{"compound": "PbGeSi14", "space_group": "#111", "method": "RPBE", "remark": "doubtful: so small a gap may close between the k-points", "theoretical band gap Eg [eV]": 0.07}
{"compound": "SnSSe", "space_group": "C2/m", "system": "-1.5% uniaxial strain along [010]", "expt.": "SnSSe (alloy, P-3m1): band gap 1.59 eV (nanostructure, diffuse reflectance)", "method": "HSE06@PBE", "remark": "doubtful: the k-points may have missed a band edge, or a crossing of bands", "theoretical band gap Eg [eV]": 1.38}